Computed values

formula & symmetry & system & measured & theory & remark & result \\
\hline
chalcopyrite CuInSe2 & I-42d & (110) surface, 8.3 Å film & CuInSe2 (I-42d): electron affinity 4.58 eV & PBE+D3 & - & electron affinity 4.18 eV \\
monoclinic GaInSe2 & Cm, #8 & - & - & vdW-DF2 & - & calculated Eg (direct) 0.374 eV \\
triclinic Al5InO12W & P1, #1 & - & - & DFT (PBE) & - & mixing energy relative to In6WO12 and Al6WO12 in the R-3 structure 22.40 meV per atom \\
triclinic GeO8Si2Sn & P1, #1 & - & - & HSE06 hybrid DFT & doubtful: it includes the strain energy of another functional's geometry & mixing energy relative to GeSiO4 and SnSiO4 in the C2 structure -6.557 meV per atom \\
monoclinic B2FeNi & P21/m, #11 & neutral v_{Fe}, cell size N_atoms = 32 & - & DFT (PBEsol) & - & mean radial displacement of the defect's first coordination shell (positive outward) 0.008 Å; largest host-atom relaxation distance 0.067 Å \\
B2 AlPd & - & - & - & r2SCAN meta-GGA & - & average DOS within approximately ±0.2 eV of the Fermi level 0.305 states/eV per atom; average vF 10.94 10⁵ m/s \\
wurtzite aluminium nitride (11-20) surface & - & d_slab = 6.3 Å & bulk AlN (adamantine, P63mc): band gap 6.2 eV (300 K) & HSE06 hybrid DFT & - & calculated Eg (direct) 3.963 eV \\
orthorhombic Hf2O8TiW & Cmmm, #65 & neutral v_{O} (next to 2 Hf and 1 Ti), cell size N_atoms = 24 & - & DFT-LDA & - & mean radial displacement of the defect's first coordination shell (positive outward) -0.040 Å; largest host-atom relaxation distance 0.132 Å \\
GaAlP2 & P3m1 & (11-20) surface, 5.8 Å film & - & HSE06@PBE & - & ionization potential (IP) 6.18 eV \\
monoclinic Al3Hg2InTe8 & C2, #5 & - & - & PBEsol+D3 & - & volume per atom 31.7 Å³/atom \\
α-yttrium trialuminide (0001) surface & - & d_slab = 6.8 Å & - & DFT (PBEsol) & - & γ_surf 1.30 J/m² \\
rhombohedral Pb2SSe (11-20) surface & R-3m, #166 & d_slab = 4.3 Å & - & LAK & doubtful: it includes the strain energy of another functional's geometry & γ_surf 0.21 J/m² \\
orthorhombic silicon diphosphide & Pbam, #55 & two-dimensional structure, 3-layer slab & - & rev-vdW-DF2 & - & ionization potential (IP) 5.29 eV \\
trigonal tellurium (0001) surface & - & d_slab = 9.9 Å & Te (P3121): work function 4.7 eV (polycrystal, preferred literature value) & DFT (PBE) & - & work function Φ 4.46 eV \\
tetragonal C4HfNb2Ta & P4/mmm, #123 & Sn_{Ta}, substituted fraction x = 1/4 & - & DFT (PBEsol) & - & substitution energy 5.40 eV \\
InGaAl2N4 & P-42m & neutral In vacancy, 64-atom cell & - & HSE06 hybrid DFT & doubtful & calculated widest DOS gap near the Fermi level EF 1.116 eV \\
rock-salt tantalum(IV) carbide (001) surface & Fm-3m, #225 & d_slab = 17.9 Å & TaC (phase not stated): mean surface energy 1.29 J/m² (1373 K) & DFT (PBEsol) & doubtful: it includes the strain energy of another functional's geometry & γ_surf 1.85 J/m² \\
rhombohedral AlIn3O6 & R3, #146 & W_{In} (site 1 of 3), substituted fraction x = 1/12 & - & DFT-LDA & doubtful: the moment doesn't fit the electron count, so bands are partly filled on this k-mesh & calculated widest DOS gap near the Fermi level EF 1.954 eV; calculated E_gap (HOMO-LUMO) 0.000 eV \\
rhombohedral BaHf3O6 & R3m, #160 & - & - & LAK & - & average DOS within approximately ±0.4 eV of the Fermi level 0.410 states/eV per atom \\
rhombohedral O3Rb2Sn2 & R-3m, #166 & - & volume 23.07 Å³/atom (diffraction) & PBE+D3(BJ) & - & volume per atom 23.2 Å³/atom \\
β-trisilicon tetranitride & - & - & Si3N4 (amorphous): band gap 5.0 eV (approximate value) & PBE+D3(BJ) & - & calculated widest DOS gap near the Fermi level EF 4.242 eV; calculated E_gap (HOMO-LUMO) 4.242 eV \\
cubic disilver oxide & Pn-3m, #224 & P_{O}, substituted fraction x = 1/8 & - & DFT (PBEsol) & - & substitution energy 1.47 eV \\
fluorite-type cobalt disilicide & Fm-3m, #225 & - & - & r2SCAN meta-GGA & - & average DOS within approximately ±0.2 eV of the Fermi level 0.320 states/eV per atom; average vF 7.922 10⁵ m/s \\
MnGa4 & Im-3m & neutral Mn vacancy, 30-atom cell, Mn-rich & - & SCAN & doubtful: it includes the strain energy of another functional's geometry & E_f 2.84 eV \\
WHfSTe3 & - & Ta substituting for Hf in a sheet, 16.7% Ta & - & DFT (PBEsol) & doubtful & work function Φ 4.95 eV \\
rh-diindium trioxide (0001) surface & - & d_slab = 7.2 Å & - & PBEsol+D3(BJ) & - & γ_surf 1.51 J/m² \\
orthorhombic scandium monogermanide (001) surface & Cmcm, #63 & d_slab = 11.2 Å & - & DFT (PBE) & - & work function Φ 3.67 eV \\
rhombohedral dibismuth triselenide & R-3m, #166 & two-dimensional structure, 3-layer slab & Bi2Se3 (tetradymite-type, 6 quintuple layers, R-3m): optical gap 0.5 eV (few layers, film, 6 layers, optical absorption) & PBE+D3(BJ) & - & calculated VBM–CBM gap 0.39 eV \\
rhombohedral Sb3Se8 & R-3, #148 & - & - & DFT (PBE) & doubtful: it relaxed to a cell whose proportions differ from the given one's by over 8% & elastic Debye temperature θD 143.8 K \\
trigonal CSi3 & P3m1, #156 & B_{C}, substituted fraction x = 1/9 & - & DFT-LDA & - & average DOS within approximately ±0.4 eV of the Fermi level 0.191 states/eV per atom \\
cubic perovskite caesium lead triiodide & - & - & a = 6.289 Å (cubic perovskite) & r2SCAN meta-GGA & - & a-axis lattice constant 6.338 Å; D_calc 4.702 g cm⁻³; nearest-neighbor distance averaged over all atoms 3.431 Å; average distance from I to its 2 nearest neighbors 3.169 Å \\
Cu & Fm-3m & - & volume 11.81 Å³/atom (diffraction) & PET-OMAD-S (machine-learned potential) & - & volume per atom 11.3 Å³/atom \\